First-principles data

BaLaCu2Ge2 [P4mm, no. 99] | HSE06 (remark: without LO-TO splitting) | top zone-centre optical mode: 191 1/cm
ZrFe2Ga [Fm-3m, no. 225], same cell size and shape as TiFe2Ga | PBEsol (remark: without LO-TO splitting) | top zone-centre optical mode: 297 1/cm
TaNb3S8 [R3m] | r2SCAN+D3(BJ) (remark: without LO-TO splitting) | top zone-centre optical mode: 403 1/cm
Zr3Ti3Ge2Si [P-62m, no. 189] | PET-OMat-S (machine-learned potential) (remark: without LO-TO splitting) | top zone-centre optical mode: 429 1/cm
tetradymite (Bi2Te2S), -1% uniaxial deformation along [11-20] | r2SCAN+rVV10 (remark: without LO-TO splitting) | top zone-centre optical mode: 204 1/cm
VIr3 [Pm-3m] | PBEsol (remark: without LO-TO splitting) | top zone-centre optical mode: 185 1/cm
MgY2HfO6 [R-3, no. 148] | PBEsol (remark: without LO-TO splitting) | top zone-centre optical mode: 682 1/cm
InAl3Sb2P2 [P3m1, no. 156], +0.5% uniaxial deformation along [1-100] | PBEsol (remark: without LO-TO splitting) | top zone-centre optical mode: 428 1/cm
RbCaAs [P4/nmm] | PBEsol (remark: without LO-TO splitting) | top zone-centre optical mode: 221 1/cm
Ag3Cu [P4/mmm, no. 123] | r²SCAN (remark: without LO-TO splitting) | top zone-centre optical mode: 183 1/cm
GeSe2 [I4/mcm, no. 140] | LDA (remark: doubtful: differences from other cells or methods may come from unequal k-meshes, smearings or other settings; without LO-TO splitting) | top zone-centre optical mode: 244 1/cm
InAl4SbAs4 [Imm2], at 6 GPa | r²SCAN (remark: without LO-TO splitting) | top zone-centre optical mode: 394 1/cm
Y2H2O2SeS [Pm] | PBEsol (remark: without LO-TO splitting) | top zone-centre optical mode: 3031 1/cm
TiTeHI [R3m], on the lattice of TiSeHI | rVV10 (remark: without LO-TO splitting) | top zone-centre optical mode: 853 1/cm
SnB2TiS6 [R-3, no. 148] | PBEsol (remark: without LO-TO splitting) | top zone-centre optical mode: 814 1/cm
Y3Au2In [P4/mmm, no. 123], biaxially strained by +2% in the (100) plane | PET-OMat-S (machine-learned potential) (remark: without LO-TO splitting) | top zone-centre optical mode: 146 1/cm
K6AgAuO2 [P-6m2, no. 187] | SevenNet-0 (machine-learned potential) (remark: without LO-TO splitting) | top zone-centre optical mode: 343 1/cm
Hf2Ti2Al3 [P6/mmm, no. 191] | PET-OMat-S (machine-learned potential) (remark: without LO-TO splitting) | top zone-centre optical mode: 445 1/cm
Hf3NbC4 [P4/mmm, no. 123] | PBEsol (remark: without LO-TO splitting) | top zone-centre optical mode: 660 1/cm
YAg [Cmcm, no. 63] | optB88-vdW (remark: without LO-TO splitting) | top zone-centre optical mode: 148 1/cm
Cs2SeF2Cl4 [I4/mmm, no. 139] | r²SCAN (remark: without LO-TO splitting) | top zone-centre optical mode: 450 1/cm
tetragonal YC2, -1% uniaxial deformation along [110] | N12 (remark: without LO-TO splitting) | top zone-centre optical mode: 1712 1/cm
3R-InSe | HSE06+D3 (remark: without LO-TO splitting) | top zone-centre optical mode: 230 1/cm [experimental value: highest zone-centre phonon 227 cm⁻¹ (gamma (layered), Raman)]
Rb2NaInCl4 [P2/m, no. 10] | PBEsol (remark: without LO-TO splitting) | top zone-centre optical mode: 164 1/cm